First-principles data

InWV in P3m1 by DFT-PBEsol -> V/N 16.1 Å³ per atom
Sn5Pd4Co in P4/mmm by DFT-PBEsol -> heat of formation -0.29 eV/atom
AgTi in P4/mmm by DFT (LDA) -> density of states N(E) averaged over approximately EF ± 0.2 eV 1.113 states/eV per atom, avg. Fermi velocity vF 4.060 10⁵ m/s, Voigt–Reuss–Hill shear modulus 43.91 GPa, aggregate Young's modulus Y (VRH) 119.3 GPa, c11 179.3 GPa, c12 117.3 GPa
Al8Cu2Ni2W3Ru in Fmmm by DFT-PBEsol -> heat of formation -0.22 eV/atom
InAu3Mn in P21/m by DFT-r2SCAN -> magnetic moment 0.87 Bohr magnetons per atom
EuSe2 in Immm by OFR2 -> density of states N(E) averaged over approximately EF ± 0.2 eV 0.971 states/eV per atom, spin polarization P close to the Fermi level 95.08 %, maximum local spin moment 6.095 μ_B
Zn2V5Hf3 in Amm2 by PET-OMat-S (machine-learned potential) -> V/N 16.4 Å³ per atom
Ti4CoAl3 in Cm, -0.5% biaxial strain in the (001) plane by DFT-r2SCAN -> cell parameter a 10.48 Å, b 3.008 Å, c-axis lattice parameter 9.082 Å, ρ 4.502 g/cm^3, ⟨dNN⟩ 2.606 Å, shortest center-to-vertex distance in the Al coordination polyhedron 2.531 Å
SiO2 in P6322, uniaxial ε_[0001] = -2.4%, ε⊥ = 0 by RS-DDH -> computed lowest direct bandgap 9.972 eV [experimental value: unstrained SiO2 (P42/mnm): optical gap 8.75 eV (single crystal, 290 K, optical absorption threshold)]
PbAgNi2 in P4/mmm by EAM (force field) (remark: doubtful: it relaxed to a cell whose proportions differ from the given one's by over 8%) -> V/N 17.4 Å³ per atom
V3B4 in Immm, shear strain of +4.5% between the [001] and [010] directions by LAK -> density of states N(E) averaged over approximately EF ± 0.2 eV 0.378 states/eV per atom
Sn9Si2C in P3m1, -0.8% [1-100] uniaxial strain by GFN1-xTB (tight binding) -> V/N 27.9 Å³ per atom
ordered Ga0.375Al0.625N in Pm, Pm-ordered, unlike-pair fraction 50% by DFT-PBEsol -> heat of formation -1.18 eV/atom
BiAgCa2Se4 in P2/m by PET-MAD-S 1.6 (machine-learned potential) -> Voigt–Reuss–Hill shear modulus 26.54 GPa, aggregate Young's modulus Y (VRH) 68.52 GPa, Poisson's ratio νH in the Hill approximation 0.291, longitudinal wave speed cL in a polycrystal 3.967 km/s, vt (polycrystal) 2.154 km/s, elastic-constant Debye temperature TD 241.9 K
KReF6 in Fm-3m, +3% uniaxial strain along [110] by HLE17 (remark: doubtful: the average over energy may be far from the value at the Fermi level itself, and can even change the other way) -> density of states N(E) averaged over approximately EF ± 0.2 eV 1.035 states/eV per atom
PtZr2Si2 in Immm by PET-OMat-S (machine-learned potential) -> Voigt–Reuss–Hill shear modulus 88.71 GPa, aggregate Young's modulus Y (VRH) 222.6 GPa, Poisson's ratio νH in the Hill approximation 0.254, longitudinal wave speed cL in a polycrystal 5.657 km/s, vt (polycrystal) 3.247 km/s, elastic-constant Debye temperature TD 416.6 K
Ni3Si in Pm-3m by DFT (LDA) -> density of states N(E) averaged over approximately EF ± 0.2 eV 0.547 states/eV per atom, avg. Fermi velocity vF 1.495 10⁵ m/s
SbNiF6 in R-3, at 3 GPa by DFT-PBEsol -> optical reflectance for 589 nm light 33.54 %, n at 589 nm 1.118, k (589 nm) 1.498, n at 193 nm 1.378, k (193 nm) 0.649
TiW2Se4Te2 in P3m1 by DFT (LDA) (remark: doubtful: it includes the strain energy of another functional's geometry) -> heat of formation -0.54 eV/atom
Gd3CdO in R-3m, -3% [0001] uniaxial strain by CHGNet 0.3.0 (machine-learned potential) -> total energy per atom referenced to zero strain 3.696 meV per atom, uniaxial normal stress (compression negative) -1.649 GPa
GaNi8 in I4/mmm by DFT-r2SCAN -> V/N 10.8 Å³ per atom
MgCd6ZnS8 in P-42m by DFT-r2SCAN -> orientationally averaged effective hole mass (harmonic average) 0.429 m0
HgPb4SeTe4 in I4mm by DFT-PBEsol -> density of states N(E) averaged over approximately EF ± 0.2 eV 0.295 states/eV per atom
GeSiCSn in I212121, +1% [010] uniaxial strain by DFT-PBEsol (remark: doubtful) -> orientationally averaged effective hole mass (harmonic average) 0.222 m0